Calculated properties

Task: estimate the PBEsol result for AuNi3 in R-3m.
Answer: density 12.52 g/cm³, average nearest-neighbor distance 2.473 angstrom, a-axis length 2.636 angstrom, lattice constant c 24.68 angstrom and avg. NN distance at the Ni site (12 neighbors) 2.574 angstrom

Task: estimate the PBE result for SnGeTe4 in Cmmm.
Answer: density 5.695 g/cm³, average nearest-neighbor distance 2.872 angstrom, a-axis length 9.564 angstrom, lattice constant b 9.734 angstrom, lattice constant c 4.395 angstrom and avg. NN distance at the Te site (3 neighbors) 2.912 angstrom

Q: What does PBEsol give for Hf2S3Se in Imm2?
A: The density is 6.452 g/cm³, the average nearest-neighbor distance is 2.554 angstrom, the a-axis length is 7.260 angstrom, the lattice constant b is 7.339 angstrom, the lattice constant c is 10.28 angstrom and the avg. NN distance at the Hf site (6 neighbors) is 2.566 angstrom.

Q: What does r2SCAN give for trigonal ordered Sb0.5As1.5Ga in No. 156?
A: The density is 5.064 g/cm³, the average nearest-neighbor distance is 2.500 angstrom, the a-axis length is 3.997 angstrom, the lattice constant c is 11.52 angstrom and the avg. NN distance at the Sb site (4 neighbors) is 2.897 angstrom.

Task: estimate the PBEsol result for Li2AuGa in F-43m.
Answer: density 7.927 g/cm³, average nearest-neighbor distance 2.672 angstrom, a-axis length 6.172 angstrom and avg. NN distance at the Au site (8 neighbors) 2.672 angstrom
Experimentally, it has a = 6.188 Å.

Q: What does PBEsol give for tetragonal TiAu2 in No. 139?
A: The density is 14.89 g/cm³, the average nearest-neighbor distance is 2.788 angstrom, the a-axis length is 3.413 angstrom, the lattice constant c is 8.460 angstrom and the avg. NN distance at the Ti site (10 neighbors) is 2.797 angstrom.
As measured, TiAu2 (I4/mmm) has a = 3.419, c = 8.514 Å (C11b).

Task: estimate the PBEsol result for LaNbC2 in P4/mmm.
Answer: density 7.345 g/cm³, average nearest-neighbor distance 2.430 angstrom, a-axis length 3.437 angstrom, lattice constant c 4.897 angstrom and avg. NN distance at the La site (6 neighbors) 2.436 angstrom

Task: estimate the PBE result for orthorhombic BaSrZr2O6 in No. 25.
Answer: density 5.612 g/cm³, average nearest-neighbor distance 2.242 angstrom, a-axis length 4.204 angstrom, lattice constant b 8.405 angstrom, lattice constant c 4.215 angstrom and avg. NN distance at the Sr site (4 neighbors) 2.791 angstrom

Q: What does r2SCAN give for rhombohedral HTaO3 in No. 167?
A: The density is 8.565 g/cm³, the average nearest-neighbor distance is 1.567 angstrom, the a-axis length is 4.648 angstrom, the lattice constant c is 14.29 angstrom and the avg. NN distance at the H site (6 neighbors) is 2.164 angstrom.

Task: estimate the PBEsol result for Cs2PdF6 in Fm-3m.
Answer: density 4.520 g/cm³, average nearest-neighbor distance 2.200 angstrom, a-axis length 8.940 angstrom and mean first-shell distance at the F site 1.921 angstrom
In the lab, it shows a = 9 Å (diffraction).

Task: estimate the PBE result for monoclinic ordered InTe0.5S0.5 in No. 10.
Answer: density 5.383 g/cm³ and average nearest-neighbor distance 2.660 angstrom

Q: What does r2SCAN give for trigonal Zn6S5Se in No. 156?
A: The density is 4.349 g/cm³, the average nearest-neighbor distance is 2.343 angstrom, the a-axis length is 3.838 angstrom, the lattice constant c is 18.90 angstrom and the avg. NN distance at the Zn site (4 neighbors) is 2.355 angstrom.